DFT results

Formula; Space group; Case; expt.; Functional; Remark; Result
NaHgSb; No. 194; -; -; DFT-PBEsol; -; formation energy per atom -0.2 eV atom⁻¹
ordered In0.5Al0.5Sb; No. 31; -; -; SevenNet-l3i5 (machine-learned potential); without LO-TO splitting; ω_max(Γ) 262 cm^-1
RuCo2Si6; No. 164; -; -; DFT-PBEsol; -; bulk modulus 190 GPa
ZnS; No. 186; +1.5% uniaxial strain along [0001], other dimensions held; -; Stillinger-Weber (force field); -; "energy difference ΔE with respect to the unstrained lattice 1.396 meV atom⁻¹; σ_uniaxial (tensile > 0) 1.485 GPa"
Sr2NbTiO6; No. 123; -; -; PET-MAD-S 1.6 (machine-learned potential); -; cell volume per atom 13 Å^3/atom
Pb2BiTaO6; No. 87; -; -; MACE-MPA-0 (machine-learned potential); without LO-TO splitting; ω_max(Γ) 731 cm^-1
CuMnV2Se7; C2; -; -; vdW-DF-C09; -; "mean density of states in a window of roughly ±0.4 eV centred on EF 0.555 states/eV per atom; spin polarisation of the electronic states near the Fermi level 19.00 %; maximum site-projected spin moment 3.314 μB"
ordered Hf0.5Zr0.5SnO4; No. 35; -; -; MACE-MPA-0+D3(BJ) (machine-learned potential); -; "VRH shear modulus G 84.47 GPa; E_VRH 220.6 GPa"
TiOsTe; F-43m; -; -; DFT-PBE; -; bulk modulus 160 GPa
Hf3SnO8; No. 65; -; -; DFT-r2SCAN; -; cell volume per atom 11 Å^3/atom
L10 MnPd; No. 123; +1.5% shear strain between [100] and [001]; -; DFT-PBEsol; -; magnetization M 0.0 μB/atom
cubic BaPtAs; -; -; -; DFT-PBEsol; -; cell volume per atom 25 Å^3/atom
TiSi3O8; P3m1; -; -; BLYP; -; calculated lowest direct bandgap 4.369 eV
ZrNb2; No. 139; -; -; PET-OMat-S (machine-learned potential); -; cell volume per atom 20 Å^3/atom
ordered Cd0.5Hg0.5S0.5Se0.5; No. 156; -0.75% uniaxial strain along [11-20]; -; DFT-PBE; -; cell volume per atom 28 Å^3/atom
Fe5ZnO8; No. 216; -; -; WC; -; "mean density of states in a window of roughly ±0.4 eV centred on EF 0.444 states/eV per atom; spin polarisation of the electronic states near the Fermi level -47.87 %; maximum site-projected spin moment 3.631 μB"
Li3NbTe3S; R3m; -; -; DFT-PBEsol; -; lowest zone-center optical phonon frequency (negative if imaginary) 25.80 cm^-1
Ga2B3P5; No. 44; -2.4% uniaxial strain along [001]; -; PET-OMAD-S+D3(BJ) (machine-learned potential); -; cell volume per atom 14 Å^3/atom
AgLiBeS2; No. 119; -; -; DFT (LDA); -; calculated bandgap energy 1.5 eV
BaMgF4; No. 166; -; BaMgF4 (orthorhombic, Cmc21): density = 4.539 g/cm³ (293 K, X-ray density); DFT-PBEsol; -; "ρ 4.468 g cm⁻³; average nearest-neighbor distance 2.222 Å; cell parameter a 4.078 Å; c-axis lattice parameter 18.40 Å; avg. NN distance at the Mg site (8 neighbors) 2.296 Å"
ordered Si0.5Ge0.5O2; No. 31; -; -; DFT-PBE; -; "ρ 5.134 g cm⁻³; average nearest-neighbor distance 1.828 Å; cell parameter a 2.800 Å; unit cell dimension b 8.749 Å; c-axis lattice parameter 4.349 Å; avg. NN distance at the Si site (6 neighbors) 1.817 Å"
tetragonal WSi2; -; +1.2% uniaxial strain along [110]; WSi2 (I4/mmm): highest zone-centre phonon = 450 cm⁻¹ (film, Raman scattering); PET-OMAD-S (machine-learned potential); without LO-TO splitting; ω_max(Γ) 426 cm^-1
GaSb; No. 216; on the lattice of InSb; unstrained GaSb (zincblende, F-43m): Debye temperature = 266 K (300 K); optB88-vdW; doubtful; "longitudinal sound velocity vl (polycrystalline) 3.128 km/s; polycrystalline shear wave velocity 2.091 km/s; elastic Debye temperature θD 204.5 K"
ordered Hf0.75Zr0.25O2; No. 111; +0.5% biaxial strain in the (001) plane; -; DFT-PBEsol; -; electron effective mass 0.83 mₑ
Mo4SSe7; P3m1; -0.5% biaxial strain in the (0001) plane; -; DFT (LDA); -; electron effective mass 0.56 mₑ
HfO2; P42/nmc; +1.5% biaxial strain in the (001) plane; unstrained HfO2 (phase not stated): smallest direct gap = 5.9 eV; GW (G₀W₀@LDA); -; calculated lowest direct bandgap 6.325 eV
SnPbO2; No. 8; -; -; DFT (LDA); -; calculated lowest direct bandgap 1.538 eV
CdGeSe2; No. 187; -; -; DFT-HSE06; -; calculated bandgap energy 0.0 eV
IrCuAl4; No. 123; -; -; vdW-DF-cx; doubtful: the k-mesh, or the interpolation on it, may be too coarse; mean density of states in a window of roughly ±0.2 eV centred on EF 0.396 states/eV per atom
MoSSe; No. 187; +2% biaxial strain in the (0001) plane; -; PET-OMAD-S+D3(BJ) (machine-learned potential); -; cell volume per atom 18 Å^3/atom
TaTi2NbO8; Pmmm; -; -; DFT-HSE06; -; maximum site-projected spin moment 0.627 μB
layered hexagonal AlN; -; -; -; DFT-PBE; doubtful; lowest zone-center optical phonon frequency (negative if imaginary) 201.4 cm^-1